When YGa<sub>5</sub>N<sub>6</sub> (Cm, No. 8) is calculated with GFN1-xTB (tight binding) (remark: without LO-TO splitting), the maximum zone-center phonon frequency (no LO-TO splitting) is 594 cm^-1.

We ran GW (G₀W₀@PBE) on SnSiO4 (Cmmm) (-1% biaxial strain in the (001) plane) and found that its theoretical E<sub>g</sub>^dir is 4.388 eV.

We ran LDA on MgCd<sub>2</sub>ZnS<sub>4</sub> (P3m1, No. 156) and found that its electron effective mass is 0.15 mₑ.

When Ta<sub>2</sub>VC<sub>3</sub> (Immm, No. 71) is calculated with PBEsol, the average volume per atom is 10.3 Å³/atom.

Experimentally, ZnS (F-43m) has a band gap of 3.8 eV (cubic, single crystal). We ran HSE06@PBE on cubic ZnS and found that its theoretical electronic band gap is 3.34 eV.

When W<sub>2</sub>Al<sub>5</sub>N<sub>7</sub> (P-6m2, No. 187) is calculated with PET-OMat-S (machine-learned potential), the formation energy is -0.60 eV per atom.

We ran LDA+U on delafossite AgTaN<sub>2</sub> and found that its electron effective mass is 0.33 mₑ.

We ran PET-OMAD-S (machine-learned potential) on hcp Tl (-0.5% biaxial strain parallel to (0001)) and found that its lowest optical-branch frequency at the BZ center (negative for an imaginary mode) is 25.58 cm^-1.

When CsLaNb2O7 (P4/mmm) (+2% uniaxial strain along [100]) is calculated with PBE, the electron effective mass is 0.52 mₑ.

We ran PBE on In<sub>2</sub>AgCuCl<sub>8</sub> (P-4, No. 81) and found that its electron effective mass is 0.56 mₑ.

Experiment gives unstrained Nb3Sn (Pm-3n) a volume of 18.42 Å³/atom (diffraction). We ran PW91 on Nb<sub>3</sub>Sn (Pm-3m, No. 221) (-1% biaxial strain parallel to (111)) and found that its average volume per atom is 18.8 Å³/atom.

When PtNiSi<sub>2</sub> (Pmn2<sub>1</sub>, No. 31) (-2.4% biaxial strain parallel to (001)) is calculated with LDA, the lattice parameter a is 3.402 Å, the cell parameter along the b axis is 5.190 Å, the lattice constant c is 5.880 Å, the crystallographic density D<sub>x</sub> is 9.912 g/cc, the mean nearest-neighbour (NN) spacing is 2.322 Å and the shortest bond length from Si to its first coordination sphere is 2.314 Å.

When Co<sub>3</sub>Pd (C2/m, No. 12) (+0.75% biaxial strain parallel to (001)) is calculated with optB88-vdW, the magnetic moment is 1.34 μ_B/atom.

We ran PBEsol on Na<sub>2</sub>H<sub>3</sub>CO<sub>4</sub>F (P2<sub>1</sub>/m, No. 11) (+2% biaxial strain parallel to (010)) and found that its elastic strain energy is 2.255 meV atom⁻¹ and its average in-plane normal stress (+ tensile, − compressive) is 1.999 GPa.

When a 2D form of IrO<sub>2</sub> is calculated with rVV10, the theoretical electronic band gap is 0.00 eV.

We ran MACE-MPA-0 (machine-learned potential) on CaCu<sub>3</sub>Sn<sub>4</sub>O<sub>12</sub> (Im-3, No. 204) and found that its formation energy is -1.57 eV per atom.

When In<sub>4</sub>AlP<sub>2</sub>Sb<sub>3</sub> (Cm, No. 8) (in the In<sub>4</sub>AlAs<sub>2</sub>Sb<sub>3</sub> lattice) is calculated with PBEsol, the mean nearest-neighbour (NN) spacing is 2.677 Å and the P-site bond length averaged over the 4 nearest neighbours is 2.629 Å.

When WPt<sub>3</sub>SSe<sub>7</sub> (P3m1, No. 156) is calculated with LDA, the theoretical electronic band gap is 0.00 eV.

In the lab, SnO2 (P42/mnm) shows a volume of 11.92 Å³/atom (diffraction). When SnO<sub>2</sub> (I-4, No. 82) is calculated with MACE-MPA-0 (machine-learned potential), the average volume per atom is 24.5 Å³/atom.

When a 2D form of TaSnS<sub>4</sub> (uniaxial strain ε<sub>yy</sub> = +0.75%, y in-plane and ⊥ shortest lattice vector) is calculated with LDA, the vacuum work function is 5.74 eV.

When a 2D form of Sb<sub>2</sub>Se<sub>2</sub>Te (+4.5% in-plane biaxial strain) is calculated with PBEsol (remark: doubtful), the EA is 4.96 eV.

When NiAl<sub>2</sub> (Immm, No. 71) (-0.8% biaxial strain parallel to (001)) is calculated with RPBE, the average volume per atom is 13.7 Å³/atom.

When ordered K<sub>0.5</sub>Li<sub>0.5</sub>S (P6<sub>3</sub>/mmc, No. 194) is calculated with PBEsol, the theoretical E<sub>g</sub>^dir is 0.741 eV.

We ran SevenNet-l3i5 (machine-learned potential) on EuCoPdAl<sub>9</sub> (P-6m2, No. 187) (remark: without LO-TO splitting) and found that its maximum zone-center phonon frequency (no LO-TO splitting) is 449 cm^-1.